Relaxed structures from a DFT study of Pt on Ta's site in LiTaO3 (R3c)

They can include metastable forms and reference structures, such as a clean host or a free molecule. Learned potentials proposed many of the starting structures, and made any amorphous part.

A periodic cell (Li16O48PtTa15, charge -3), relaxed in HSE06:
80
Lattice="5.1374 -8.8982 0 -5.1374 -8.8982 0 -5.1374 -2.9661 -9.201" pbc="T T T"
Li -2.581 -7.466 -9.192
Li -5.084 -3.089 -8.965
Ta -5.144 -14.833 -8.481
Ta -7.718 -10.388 -8.477
Ta -2.546 -10.401 -8.463
Ta -5.093 -6.013 -8.533
O -4.198 -4.611 -7.876
O -4.147 -19.504 -7.481
O -4.135 -16.147 -7.518
O -6.773 -15.042 -7.521
O -1.611 -15.049 -7.497
O -4.487 -13.316 -7.507
O -6.672 -11.689 -7.518
O -1.589 -11.694 -7.506
O -4.202 -10.596 -7.502
O -7.06 -8.848 -7.514
O -1.92 -8.845 -7.524
O -4.115 -7.337 -7.541
Li -5.125 -8.908 -6.905
Li -2.431 -13.347 -6.829
Li -0.034 -9.058 -6.764
Li -2.651 -4.375 -6.843
Ta -2.583 -16.303 -6.199
Ta -5.131 -11.879 -6.187
Pt 0.009 -11.9 -6.245
Ta -2.537 -7.401 -6.167
O -3.582 -17.608 -5.217
O -3.202 -14.787 -5.223
O -6.121 -13.175 -5.21
O -1.03 -13.233 -5.151
O -3.513 -12.068 -5.199
O -5.769 -10.337 -5.215
O -3.588 -8.692 -5.203
O -6.081 -7.625 -5.201
O -0.933 -7.433 -5.179
O -3.237 -5.888 -5.234
O -3.456 -3.209 -5.151
O -0.925 -9.934 -5.135
Li -2.634 -10.376 -4.584
Li 2.485 -10.393 -4.624
Li -5.128 -5.896 -4.646
Li 0.037 -5.881 -4.49
Ta -2.486 -13.331 -3.919
Ta -5.155 -8.885 -3.894
Ta -0.073 -8.918 -3.906
Ta -2.609 -4.398 -3.92
O -1.641 -17.993 -2.909
O -1.577 -14.669 -2.859
O -4.192 -13.558 -2.948
O 0.932 -13.574 -2.882
O -1.905 -11.779 -2.939
O -4.124 -10.186 -2.936
O 0.999 -10.213 -2.925
O -4.507 -7.372 -2.908
O 0.654 -7.306 -2.933
O -1.576 -5.754 -2.924
O -1.919 -2.915 -2.899
O -1.624 -9.035 -2.753
Li 0.013 -11.854 -2.342
Li 2.512 -7.4 -2.255
Li 0.037 -3.02 -2.272
Li -2.542 -7.374 -2.235
Ta 0.015 -5.952 -1.653
Ta -0.011 -14.849 -1.577
Ta -2.577 -10.383 -1.583
Ta 2.569 -10.387 -1.594
O -3.564 -11.812 -0.788
O -0.659 -4.416 -0.696
O -0.982 -16.158 -0.59
O -0.626 -13.314 -0.603
O 1.553 -11.692 -0.618
O -0.946 -10.608 -0.584
O -3.212 -8.862 -0.602
O 1.933 -8.857 -0.614
O -1.003 -7.23 -0.61
O 1.64 -6.168 -0.616
O -3.503 -6.148 -0.601
O -0.956 -1.713 -0.624
Li -0.013 -8.867 -0.006
Li -2.534 -4.456 -0.009

A periodic cell (Li16O48PtTa15, charge +3, atomic moments summing to 1.7 μB), relaxed in DD-RSH-CAM with forces of up to 0.16 eV/Å left:
80
Lattice="5.1374 -8.8982 0 -5.1374 -8.8982 0 -5.1374 -2.9661 -9.201" pbc="T T T"
Li -7.679 -16.262 -9.151
Li -2.629 -16.302 -9.165
Li -5.012 -11.959 -9.18
Ta -7.531 -10.372 -8.618
Ta -5.151 -14.83 -8.505
Ta -2.562 -10.4 -8.451
Ta -5.131 -5.902 -8.457
O -4.077 -16.055 -7.518
O -6.753 -15.123 -7.529
O -1.584 -15.007 -7.459
O -4.597 -13.276 -7.542
O -1.579 -11.767 -7.507
O -4.198 -10.641 -7.516
O -7.136 -8.861 -7.525
O -1.922 -8.92 -7.453
O -4.101 -7.2 -7.504
O -4.452 -4.344 -7.538
O -4.305 -19.354 -7.391
O -6.8 -11.657 -7.44
Li -7.651 -13.447 -7.008
Li -2.709 -13.37 -7.014
Li -5.147 -17.53 -6.89
Li -5.125 -8.904 -6.847
Pt -0.024 -11.868 -6.323
Ta -2.542 -16.319 -6.183
Ta -5.166 -11.856 -6.173
Ta -2.594 -7.441 -6.179
O -3.627 -17.586 -5.237
O -3.125 -14.752 -5.21
O -0.836 -13.238 -5.2
O -6.205 -13.147 -5.204
O -3.535 -12.148 -5.213
O -0.781 -10.478 -5.17
O -5.744 -10.327 -5.219
O -3.596 -8.712 -5.212
O -6.074 -7.66 -5.22
O -0.925 -7.709 -5.223
O -3.129 -5.882 -5.209
O -3.569 -3.031 -5.182
Li -5.146 -14.844 -4.775
Li -2.531 -19.168 -4.526
Li -2.71 -10.415 -4.54
Li -5.029 -6.043 -4.524
Ta -5.149 -8.903 -3.879
Ta -2.666 -13.363 -3.82
Ta 0.044 -8.785 -3.801
Ta -2.5 -4.553 -3.798
O 0.939 -13.588 -2.954
O -1.94 -11.81 -2.977
O 1.012 -10.201 -2.967
O -1.634 -18.051 -2.927
O -1.582 -14.611 -2.893
O -4.103 -10.174 -2.918
O -1.596 -9.103 -2.908
O -4.551 -7.356 -2.933
O 0.68 -7.333 -2.863
O -1.966 -2.951 -2.929
O -4.239 -13.525 -2.841
O -1.548 -5.805 -2.826
Li -2.636 -7.477 -2.386
Li -2.5 -16.356 -2.265
Li 0.007 -11.875 -2.287
Li -5.172 -11.76 -2.271
Ta -0.014 -14.831 -1.568
Ta -2.548 -10.387 -1.589
Ta 2.554 -10.414 -1.594
Ta 0.07 -5.868 -1.503
O -0.938 -1.765 -0.652
O -0.994 -16.138 -0.598
O -0.61 -13.302 -0.625
O 1.541 -11.68 -0.629
O -3.574 -11.644 -0.606
O -0.933 -10.607 -0.63
O 2.002 -8.868 -0.616
O -3.173 -8.833 -0.623
O -0.909 -7.276 -0.556
O -3.517 -6.188 -0.593
O 1.657 -6.134 -0.549
O -0.622 -4.433 -0.53
Li -5.165 -8.979 -0.315

A periodic cell (Li16O48PtTa15, charge +2, atomic moments summing to 2.5 μB), relaxed in DD-RSH-CAM with forces of up to 0.13 eV/Å left:
80
Lattice="5.1374 -8.8982 0 -5.1374 -8.8982 0 -5.1374 -2.9661 -9.201" pbc="T T T"
Li -7.679 -16.281 -9.167
Li -2.605 -16.314 -9.166
Li -5.114 -11.902 -9.167
Ta -5.139 -14.832 -8.503
Ta -7.729 -10.382 -8.47
Ta -2.56 -10.405 -8.468
Ta -5.125 -5.913 -8.467
O -4.265 -19.45 -7.538
O -4.08 -16.076 -7.526
O -6.748 -15.12 -7.534
O -1.584 -15.002 -7.467
O -4.584 -13.285 -7.534
O -1.572 -11.764 -7.535
O -6.766 -11.664 -7.457
O -4.194 -10.637 -7.511
O -1.925 -8.919 -7.468
O -7.112 -8.839 -7.513
O -4.101 -7.211 -7.505
O -4.434 -4.374 -7.54
Li -5.086 -17.688 -6.976
Li -7.64 -13.448 -6.984
Li -2.689 -13.363 -6.98
Li -5.137 -8.903 -6.862
Pt 0.002 -11.865 -6.364
Ta -2.542 -16.311 -6.182
Ta -5.155 -11.852 -6.179
Ta -2.571 -7.444 -6.182
O -3.61 -17.57 -5.219
O -3.122 -14.737 -5.219
O -0.84 -13.207 -5.206
O -6.207 -13.137 -5.207
O -3.527 -12.137 -5.215
O -0.738 -10.463 -5.209
O -5.742 -10.325 -5.222
O -3.586 -8.71 -5.214
O -6.071 -7.65 -5.214
O -0.922 -7.711 -5.214
O -3.127 -5.878 -5.223
O -3.55 -3.028 -5.21
Li -5.132 -14.833 -4.675
Li -5.048 -6.021 -4.552
Li -2.53 -19.167 -4.543
Li -2.68 -10.412 -4.548
Ta -5.138 -8.9 -3.871
Ta -2.686 -13.359 -3.807
Ta 0.052 -8.789 -3.805
Ta -2.501 -4.55 -3.806
O 0.935 -13.567 -2.972
O -1.94 -11.816 -2.973
O 1.01 -10.202 -2.967
O -1.63 -18.037 -2.928
O -1.578 -14.613 -2.916
O -4.112 -10.187 -2.922
O -1.59 -9.119 -2.924
O -4.529 -7.36 -2.93
O -1.966 -2.952 -2.927
O -4.246 -13.556 -2.847
O 0.662 -7.334 -2.848
O -1.546 -5.799 -2.841
Li -2.508 -16.328 -2.272
Li 0.001 -11.868 -2.286
Li -2.608 -7.466 -2.271
Li -0.021 -2.912 -2.272
Ta -0.01 -14.827 -1.589
Ta -2.554 -10.381 -1.591
Ta 2.569 -10.399 -1.59
Ta 0.003 -5.933 -1.448
O -1.027 -16.118 -0.639
O -0.608 -13.296 -0.636
O -3.57 -11.656 -0.611
O 1.556 -11.677 -0.628
O -0.935 -10.611 -0.63
O 1.972 -8.868 -0.617
O -3.157 -8.84 -0.643
O -3.529 -6.163 -0.608
O -0.937 -1.731 -0.639
O -0.994 -7.236 -0.538
O 1.632 -6.142 -0.541
O -0.625 -4.409 -0.548
Li -5.133 -8.901 -0.124

A periodic cell (Li16O48PtTa15, charge +1, atomic moments summing to 1.7 μB), relaxed in DD-RSH-CAM:
80
Lattice="5.1374 -8.8982 0 -5.1374 -8.8982 0 -5.1374 -2.9661 -9.201" pbc="T T T"
Li -2.609 -16.31 -9.171
Li -5.121 -11.875 -9.161
Li -2.568 -7.416 -9.183
Ta -5.158 -14.824 -8.493
Ta -7.718 -10.395 -8.461
Ta -2.571 -10.393 -8.483
Ta -5.121 -5.916 -8.463
O -4.227 -19.479 -7.498
O -4.089 -16.078 -7.523
O -6.751 -15.087 -7.511
O -1.583 -15.002 -7.462
O -4.549 -13.285 -7.543
O -6.703 -11.657 -7.497
O -1.561 -11.714 -7.528
O -4.191 -10.624 -7.512
O -1.921 -8.889 -7.513
O -7.11 -8.839 -7.518
O -4.108 -7.225 -7.517
O -4.438 -4.387 -7.534
Li -5.088 -17.707 -6.995
Li -2.663 -13.332 -7.002
Li -5.136 -8.916 -6.873
Li -2.552 -4.446 -6.846
Pt 0.034 -11.899 -6.32
Ta -2.549 -16.311 -6.182
Ta -5.129 -11.866 -6.178
Ta -2.576 -7.456 -6.185
O -3.603 -17.583 -5.222
O -3.126 -14.746 -5.21
O -6.122 -13.167 -5.216
O -0.817 -13.237 -5.191
O -3.477 -12.126 -5.235
O -0.681 -10.504 -5.157
O -5.738 -10.344 -5.218
O -3.588 -8.732 -5.224
O -0.924 -7.753 -5.235
O -6.073 -7.657 -5.218
O -3.124 -5.937 -5.197
O -3.456 -3.205 -5.23
Li 2.532 -10.402 -4.619
Li -0.057 -5.922 -4.613
Li -2.654 -10.416 -4.547
Li -5.038 -6.048 -4.536
Ta -5.155 -8.912 -3.875
Ta -2.594 -4.41 -3.914
Ta -2.67 -13.354 -3.813
Ta 0.053 -8.8 -3.813
O -1.931 -11.808 -2.967
O -1.628 -18.022 -2.912
O -1.578 -14.611 -2.91
O 0.931 -13.589 -2.938
O -4.11 -10.189 -2.922
O 1.009 -10.187 -2.939
O -1.595 -9.114 -2.92
O -4.538 -7.363 -2.939
O 0.654 -7.319 -2.886
O -1.537 -5.72 -2.901
O -1.951 -2.913 -2.919
O -4.224 -13.521 -2.846
Li 0.007 -11.868 -2.285
Li -2.59 -7.394 -2.315
Li -0.034 -2.912 -2.26
Li 2.607 -7.406 -2.232
Ta -0.003 -14.825 -1.582
Ta -2.56 -10.371 -1.582
Ta 2.571 -10.397 -1.581
Ta -0.065 -5.905 -1.515
O -1.034 -16.12 -0.646
O -0.613 -13.295 -0.625
O -3.576 -11.662 -0.617
O 1.551 -11.674 -0.627
O -0.942 -10.606 -0.623
O 1.964 -8.863 -0.619
O -3.171 -8.845 -0.628
O -1.03 -7.226 -0.586
O -3.539 -6.17 -0.592
O 1.588 -6.158 -0.578
O -0.643 -4.391 -0.556
O -0.937 -1.721 -0.618
Li -0.017 -17.787 -0.044

A periodic cell (Li16O48PtTa15, charge -1), relaxed in DD-RSH-CAM with forces of up to 0.23 eV/Å left:
80
Lattice="5.1374 -8.8982 0 -5.1374 -8.8982 0 -5.1374 -2.9661 -9.201" pbc="T T T"
Li -5.135 -11.847 -9.189
Li -7.682 -7.424 -9.191
Li -2.579 -7.431 -9.19
Li 0.002 -11.858 -9.137
Ta -5.139 -14.833 -8.472
Ta -7.699 -10.382 -8.482
Ta -2.574 -10.38 -8.479
Ta -5.138 -5.937 -8.477
O -4.179 -19.5 -7.503
O -4.131 -16.125 -7.509
O -6.762 -15.05 -7.513
O -1.626 -15.061 -7.522
O -4.515 -13.306 -7.516
O -6.688 -11.671 -7.52
O -1.569 -11.666 -7.5
O -4.2 -10.609 -7.52
O -1.954 -8.851 -7.529
O -7.085 -8.847 -7.525
O -4.123 -7.235 -7.517
O -4.514 -4.429 -7.498
Li -2.506 -13.345 -6.856
Li -5.138 -8.901 -6.891
Li -2.603 -4.413 -6.855
Li -0.02 -8.951 -6.85
Pt 0.006 -11.868 -6.286
Ta -2.57 -16.32 -6.176
Ta -5.131 -11.87 -6.174
Ta -2.569 -7.415 -6.175
O -3.565 -17.606 -5.208
O -3.179 -14.789 -5.227
O -6.143 -13.156 -5.22
O -1.016 -13.159 -5.181
O -3.52 -12.081 -5.204
O -5.749 -10.334 -5.224
O -0.614 -10.331 -5.187
O -3.576 -8.712 -5.216
O -6.077 -7.64 -5.216
O -0.944 -7.644 -5.221
O -3.181 -5.901 -5.213
O -3.5 -3.194 -5.181
Li 0.002 -14.799 -4.612
Li -2.54 -10.393 -4.598
Li 2.543 -10.394 -4.606
Li 0.002 -5.933 -4.555
Ta -2.501 -13.338 -3.916
Ta -0.023 -8.963 -3.913
Ta -5.139 -8.9 -3.876
Ta -2.613 -4.397 -3.914
O -1.622 -18.019 -2.913
O -1.549 -14.652 -2.908
O -4.168 -13.586 -2.926
O 0.947 -13.581 -2.894
O -1.96 -11.82 -2.893
O -4.129 -10.191 -2.912
O 1.02 -10.187 -2.892
O -1.637 -9.128 -2.911
O -4.517 -7.376 -2.917
O 0.597 -7.387 -2.929
O -1.558 -5.716 -2.925
O -1.942 -2.912 -2.91
Li 0 -11.868 -2.298
Li -2.551 -7.393 -2.292
Li 2.541 -7.413 -2.287
Li 0.015 -2.994 -2.29
Ta -0.005 -14.837 -1.577
Ta -2.565 -10.379 -1.576
Ta 2.577 -10.391 -1.575
Ta 0.003 -5.932 -1.636
O -1.008 -16.129 -0.612
O -0.612 -13.304 -0.615
O -3.574 -11.663 -0.599
O 1.564 -11.677 -0.609
O -0.941 -10.604 -0.608
O -3.183 -8.851 -0.616
O 1.969 -8.862 -0.607
O -1.02 -7.213 -0.62
O -3.521 -6.161 -0.601
O 1.622 -6.177 -0.619
O -0.594 -4.401 -0.625
O -0.938 -1.709 -0.607

A periodic cell (Li16O48PtTa15, charge -2, atomic moments summing to 1 μB), relaxed in DD-RSH-CAM with forces of up to 0.18 eV/Å left:
80
Lattice="5.1374 -8.8982 0 -5.1374 -8.8982 0 -5.1374 -2.9661 -9.201" pbc="T T T"
Li -2.584 -7.45 -9.196
Li 0.017 -11.913 -9.071
Ta -5.139 -14.836 -8.472
Ta -7.706 -10.383 -8.478
Ta -2.563 -10.387 -8.47
Ta -5.117 -5.977 -8.5
O -4.365 -4.525 -7.681
O -4.165 -19.487 -7.505
O -4.132 -16.131 -7.509
O -6.763 -15.055 -7.518
O -1.617 -15.066 -7.513
O -4.51 -13.314 -7.512
O -6.678 -11.67 -7.519
O -1.582 -11.69 -7.526
O -4.198 -10.609 -7.516
O -1.943 -8.857 -7.519
O -7.079 -8.849 -7.521
O -4.118 -7.289 -7.532
Li -5.133 -8.906 -6.902
Li -2.614 -4.399 -6.863
Li -2.477 -13.346 -6.85
Li -0.027 -8.982 -6.806
Pt 0.004 -11.875 -6.273
Ta -2.576 -16.314 -6.18
Ta -5.128 -11.873 -6.175
Ta -2.561 -7.406 -6.169
O -3.572 -17.598 -5.205
O -3.185 -14.79 -5.225
O -6.135 -13.16 -5.222
O -1.03 -13.197 -5.166
O -3.517 -12.077 -5.205
O -5.751 -10.337 -5.221
O -3.579 -8.698 -5.207
O -6.082 -7.64 -5.209
O -0.951 -7.554 -5.199
O -3.209 -5.89 -5.227
O -3.476 -3.198 -5.16
O -0.751 -10.146 -5.132
Li 0.002 -14.793 -4.627
Li -2.569 -10.375 -4.589
Li 2.522 -10.393 -4.621
Li 0.013 -5.913 -4.521
Ta -2.491 -13.333 -3.913
Ta -0.053 -8.953 -3.903
Ta -5.142 -8.895 -3.881
Ta -2.615 -4.393 -3.915
O -1.625 -18.013 -2.912
O -1.559 -14.652 -2.883
O -4.174 -13.573 -2.937
O 0.942 -13.58 -2.891
O -1.939 -11.802 -2.913
O -4.126 -10.184 -2.921
O 1.012 -10.189 -2.898
O -4.518 -7.375 -2.913
O 0.618 -7.337 -2.931
O -1.56 -5.726 -2.933
O -1.939 -2.915 -2.904
O -1.633 -9.079 -2.821
Li 0.004 -11.861 -2.314
Li -2.541 -7.378 -2.27
Li 2.521 -7.403 -2.278
Li 0.023 -3.01 -2.28
Ta -0.006 -14.843 -1.573
Ta -2.571 -10.382 -1.573
Ta 2.575 -10.391 -1.579
Ta 0.01 -5.943 -1.648
O -3.571 -11.73 -0.682
O -0.619 -4.414 -0.663
O -0.995 -16.136 -0.601
O -0.61 -13.311 -0.61
O 1.557 -11.678 -0.611
O -0.947 -10.613 -0.595
O -3.192 -8.868 -0.596
O 1.957 -8.859 -0.616
O -1.017 -7.217 -0.623
O -3.512 -6.16 -0.609
O 1.63 -6.18 -0.622
O -0.951 -1.721 -0.618
Li -0.006 -8.871 -0.001
Li -2.531 -4.459 -0.001

A periodic cell (Li16O48PtTa15, charge -3), relaxed in DD-RSH-CAM with forces of up to 0.18 eV/Å left:
80
Lattice="5.1374 -8.8982 0 -5.1374 -8.8982 0 -5.1374 -2.9661 -9.201" pbc="T T T"
Li -2.581 -7.471 -9.199
Li -5.08 -3.098 -8.968
Ta -5.144 -14.834 -8.47
Ta -7.717 -10.387 -8.466
Ta -2.546 -10.401 -8.451
Ta -5.093 -6.02 -8.523
O -4.207 -4.614 -7.885
O -4.146 -19.515 -7.488
O -4.118 -16.127 -7.523
O -6.765 -15.065 -7.525
O -1.597 -15.063 -7.496
O -4.51 -13.314 -7.51
O -6.665 -11.673 -7.518
O -1.581 -11.697 -7.52
O -4.194 -10.61 -7.506
O -1.937 -8.852 -7.52
O -7.074 -8.848 -7.519
O -4.108 -7.328 -7.544
Li -5.121 -8.908 -6.912
Li -2.662 -4.371 -6.85
Li -2.421 -13.351 -6.829
Li -0.041 -9.072 -6.758
Ta -2.584 -16.303 -6.189
Ta -5.129 -11.88 -6.175
Pt 0.008 -11.902 -6.239
Ta -2.534 -7.399 -6.154
O -3.593 -17.597 -5.223
O -3.184 -14.788 -5.223
O -6.128 -13.16 -5.21
O -3.517 -12.08 -5.203
O -5.749 -10.336 -5.22
O -3.592 -8.676 -5.202
O -6.089 -7.64 -5.204
O -0.942 -7.434 -5.174
O -3.229 -5.884 -5.241
O -1.036 -13.23 -5.146
O -0.923 -9.924 -5.125
O -3.459 -3.214 -5.146
Li -5.13 -5.894 -4.655
Li -2.631 -10.373 -4.594
Li 2.48 -10.395 -4.63
Li 0.037 -5.879 -4.494
Ta -2.484 -13.324 -3.908
Ta -5.152 -8.885 -3.887
Ta -0.077 -8.924 -3.894
Ta -2.614 -4.397 -3.91
O -4.188 -13.57 -2.952
O -1.631 -18.008 -2.912
O -1.574 -14.65 -2.853
O 0.938 -13.586 -2.882
O -1.914 -11.774 -2.941
O -4.111 -10.169 -2.94
O 1.007 -10.2 -2.928
O -4.527 -7.369 -2.91
O 0.641 -7.301 -2.935
O -1.566 -5.743 -2.928
O -1.938 -2.917 -2.899
O -1.611 -9.041 -2.74
Li 0.015 -11.852 -2.35
Li 2.509 -7.396 -2.26
Li 0.038 -3.025 -2.278
Li -2.539 -7.374 -2.238
Ta -0.011 -14.847 -1.567
Ta -2.578 -10.383 -1.57
Ta 2.572 -10.386 -1.584
Ta 0.015 -5.952 -1.647
O -3.573 -11.805 -0.797
O -0.643 -4.414 -0.694
O -0.995 -16.137 -0.591
O -0.608 -13.314 -0.604
O 1.543 -11.675 -0.622
O -0.955 -10.623 -0.583
O -3.194 -8.865 -0.597
O 1.947 -8.852 -0.621
O -1.011 -7.218 -0.613
O -3.507 -6.165 -0.606
O 1.632 -6.18 -0.616
O -0.965 -1.728 -0.626
Li -0.015 -8.865 -0.011
Li -2.533 -4.457 -0.017

A periodic cell (Li16O48PtTa15, atomic moments summing to 0.9 μB), relaxed in HSE06 with forces of up to 0.14 eV/Å left:
80
Lattice="5.1374 -8.8982 0 -5.1374 -8.8982 0 -5.1374 -2.9661 -9.201" pbc="T T T"
Li -5.129 -11.869 -9.188
Li -7.681 -7.431 -9.17
Li -2.556 -7.4 -9.166
Li -5.107 -2.978 -9.168
Ta -5.12 -14.842 -8.485
Ta -7.703 -10.375 -8.492
Ta -2.56 -10.394 -8.473
Ta -5.145 -5.937 -8.482
O -4.21 -19.476 -7.51
O -4.13 -16.145 -7.509
O -6.775 -15.069 -7.536
O -1.64 -15.05 -7.526
O -4.526 -13.306 -7.508
O -6.729 -11.691 -7.503
O -1.561 -11.709 -7.486
O -4.207 -10.614 -7.522
O -1.945 -8.864 -7.503
O -7.071 -8.842 -7.523
O -4.128 -7.237 -7.507
O -4.501 -4.403 -7.494
Li -7.69 -13.416 -6.994
Li -5.14 -8.896 -6.873
Li -2.531 -13.358 -6.838
Li -0.01 -8.941 -6.845
Pt 0.001 -11.841 -6.275
Ta -2.563 -16.323 -6.181
Ta -5.149 -11.862 -6.184
Ta -2.562 -7.415 -6.182
O -3.572 -17.613 -5.205
O -3.186 -14.78 -5.232
O -1.018 -13.155 -5.19
O -6.209 -13.138 -5.218
O -3.543 -12.086 -5.19
O -5.764 -10.315 -5.234
O -0.667 -10.311 -5.219
O -3.571 -8.714 -5.209
O -6.066 -7.626 -5.212
O -0.935 -7.612 -5.203
O -3.197 -5.85 -5.249
O -3.592 -3.049 -5.168
Li -5.068 -14.852 -4.551
Li 0.003 -14.775 -4.642
Li -2.546 -10.407 -4.604
Li -2.537 -19.196 -4.547
Ta -2.52 -13.345 -3.915
Ta -5.122 -8.898 -3.88
Ta -0.024 -8.948 -3.91
Ta -2.554 -4.508 -3.851
O -1.644 -18.034 -2.94
O -1.562 -14.67 -2.908
O -4.203 -13.6 -2.932
O 0.919 -13.565 -2.932
O -1.956 -11.821 -2.897
O -4.134 -10.206 -2.906
O 1.011 -10.221 -2.921
O -1.645 -9.117 -2.912
O -4.5 -7.376 -2.907
O 0.618 -7.391 -2.906
O -1.587 -5.784 -2.89
O -1.947 -2.943 -2.92
Li -0.008 -11.877 -2.284
Li 2.561 -7.444 -2.314
Li 0.022 -3.004 -2.286
Li -2.564 -7.455 -2.231
Ta -0.011 -14.846 -1.585
Ta -2.56 -10.384 -1.581
Ta 2.579 -10.398 -1.588
Ta 0.05 -5.954 -1.59
O -0.993 -16.149 -0.599
O -0.621 -13.301 -0.627
O -3.568 -11.67 -0.585
O 1.568 -11.695 -0.611
O -0.926 -10.598 -0.611
O 1.965 -8.864 -0.611
O -3.186 -8.836 -0.63
O -0.99 -7.235 -0.59
O 1.663 -6.154 -0.598
O -3.504 -6.148 -0.608
O -0.597 -4.406 -0.621
O -0.926 -1.706 -0.621

A periodic cell (Li16O48PtTa15, charge +3, atomic moments summing to 1.7 μB), relaxed in HSE06 with forces of up to 0.16 eV/Å left:
80
Lattice="5.1374 -8.8982 0 -5.1374 -8.8982 0 -5.1374 -2.9661 -9.201" pbc="T T T"
Li -2.623 -16.308 -9.159
Li -5.016 -11.951 -9.177
Li -7.683 -16.267 -9.149
Ta -7.552 -10.38 -8.612
Ta -5.15 -14.831 -8.508
Ta -2.565 -10.397 -8.46
Ta -5.134 -5.904 -8.467
O -4.086 -16.077 -7.515
O -6.763 -15.106 -7.525
O -1.596 -14.997 -7.461
O -4.579 -13.272 -7.54
O -1.58 -11.768 -7.484
O -4.209 -10.624 -7.514
O -7.119 -8.861 -7.521
O -1.91 -8.914 -7.458
O -4.111 -7.217 -7.503
O -4.451 -4.339 -7.521
O -4.298 -19.382 -7.369
O -6.8 -11.675 -7.442
Li -7.657 -13.438 -7
Li -2.701 -13.367 -7.005
Li -5.144 -17.56 -6.887
Li -5.128 -8.903 -6.843
Pt -0.012 -11.858 -6.302
Ta -2.543 -16.322 -6.188
Ta -5.164 -11.856 -6.18
Ta -2.596 -7.44 -6.187
O -3.617 -17.613 -5.238
O -3.138 -14.75 -5.211
O -6.195 -13.162 -5.201
O -0.827 -13.217 -5.207
O -3.521 -12.13 -5.215
O -0.771 -10.473 -5.176
O -5.759 -10.325 -5.217
O -3.589 -8.725 -5.209
O -0.916 -7.699 -5.225
O -6.064 -7.644 -5.217
O -3.151 -5.876 -5.213
O -3.568 -3.032 -5.181
Li -5.142 -14.846 -4.782
Li -2.532 -19.181 -4.528
Li -2.697 -10.413 -4.545
Li -5.038 -6.027 -4.527
Ta -5.149 -8.902 -3.882
Ta -2.66 -13.359 -3.836
Ta 0.042 -8.796 -3.813
Ta -2.508 -4.547 -3.811
O 0.92 -13.57 -2.955
O -1.92 -11.8 -2.983
O 1.009 -10.222 -2.967
O -1.645 -18.036 -2.925
O -1.585 -14.623 -2.897
O -4.107 -10.188 -2.916
O -1.605 -9.094 -2.909
O -4.535 -7.349 -2.931
O 0.689 -7.336 -2.869
O -1.95 -2.947 -2.93
O -4.241 -13.517 -2.848
O -1.555 -5.812 -2.834
Li -2.633 -7.471 -2.383
Li -2.505 -16.352 -2.257
Li 0.005 -11.874 -2.284
Li -5.167 -11.765 -2.266
Ta -0.017 -14.829 -1.576
Ta -2.546 -10.386 -1.596
Ta 2.554 -10.415 -1.6
Ta 0.062 -5.875 -1.52
O -0.928 -1.75 -0.651
O -0.988 -16.151 -0.592
O -0.628 -13.298 -0.623
O -3.567 -11.657 -0.6
O 1.551 -11.697 -0.625
O -0.922 -10.593 -0.628
O 1.989 -8.866 -0.609
O -3.191 -8.835 -0.622
O -0.913 -7.285 -0.557
O -3.516 -6.176 -0.585
O 1.661 -6.128 -0.555
O -0.634 -4.428 -0.535
Li -5.162 -8.972 -0.302

A periodic cell (Li16O48PtTa15, atomic moments summing to 0.8 μB), relaxed in DD-RSH-CAM with forces of up to 0.20 eV/Å left:
80
Lattice="5.1374 -8.8982 0 -5.1374 -8.8982 0 -5.1374 -2.9661 -9.201" pbc="T T T"
Li -7.692 -16.301 -9.177
Li -5.135 -11.871 -9.186
Li -7.682 -7.431 -9.176
Li -5.115 -2.981 -9.181
Ta -5.12 -14.84 -8.48
Ta -7.709 -10.372 -8.483
Ta -2.562 -10.396 -8.463
Ta -5.144 -5.94 -8.48
O -4.208 -19.479 -7.519
O -4.122 -16.128 -7.515
O -6.76 -15.083 -7.535
O -1.627 -15.065 -7.526
O -4.543 -13.306 -7.507
O -6.733 -11.678 -7.5
O -1.571 -11.705 -7.496
O -4.201 -10.625 -7.521
O -1.965 -8.868 -7.504
O -7.088 -8.847 -7.521
O -4.118 -7.222 -7.508
O -4.516 -4.411 -7.51
Li -7.697 -13.415 -6.994
Li -5.142 -8.895 -6.876
Li -0.009 -8.928 -6.852
Li -2.539 -13.364 -6.847
Pt -0.02 -11.837 -6.295
Ta -2.564 -16.321 -6.174
Ta -5.156 -11.86 -6.176
Ta -2.564 -7.408 -6.174
O -3.576 -17.597 -5.208
O -3.173 -14.785 -5.233
O -6.232 -13.121 -5.219
O -1.033 -13.142 -5.188
O -3.56 -12.098 -5.19
O -5.747 -10.316 -5.231
O -0.663 -10.3 -5.218
O -3.578 -8.691 -5.213
O -6.075 -7.638 -5.213
O -0.949 -7.619 -5.205
O -3.179 -5.836 -5.244
O -3.594 -3.031 -5.158
Li -2.527 -19.181 -4.554
Li -5.081 -14.838 -4.561
Li 0 -14.773 -4.648
Li -2.55 -10.405 -4.606
Ta -2.513 -13.345 -3.912
Ta -0.025 -8.952 -3.906
Ta -5.122 -8.894 -3.871
Ta -2.527 -4.535 -3.815
O -1.623 -18.038 -2.926
O -1.549 -14.654 -2.907
O -4.192 -13.619 -2.929
O 0.943 -13.567 -2.933
O -1.971 -11.828 -2.894
O -4.127 -10.191 -2.911
O 1.024 -10.214 -2.93
O -1.632 -9.135 -2.908
O -4.509 -7.374 -2.91
O 0.604 -7.398 -2.901
O -1.565 -5.796 -2.88
O -1.961 -2.952 -2.924
Li -5.109 -11.902 -2.299
Li -0.009 -11.872 -2.288
Li 2.565 -7.439 -2.315
Li -2.563 -7.465 -2.236
Ta -0.008 -14.846 -1.578
Ta -2.56 -10.384 -1.575
Ta 2.573 -10.397 -1.584
Ta 0.068 -5.963 -1.574
O -1 -16.134 -0.601
O -0.603 -13.308 -0.626
O -3.571 -11.659 -0.591
O 1.563 -11.681 -0.613
O -0.936 -10.612 -0.611
O 1.978 -8.868 -0.608
O -3.174 -8.844 -0.625
O -0.994 -7.22 -0.587
O -3.51 -6.159 -0.615
O 1.668 -6.172 -0.598
O -0.576 -4.424 -0.624
O -0.94 -1.725 -0.626
